First-principles data

Formula & Space group & System & Theory & Remark & Ionization potential [eV] & observed \\
\hline
rock-salt SnSe & Fm-3m, No. 225 & (001) facet, 12.0 Å film & PBE & - & 4.1 & SnSe (orthorhombic (GeS-type, Pnma)): ionisation energy 4.92 eV ((100) face, XPS secondary cut-off) \\
rhombohedral NiClI & R3m, No. 160 & two-dimensional crystal, 1 layer & MS2 & doubtful & 5.2 & - \\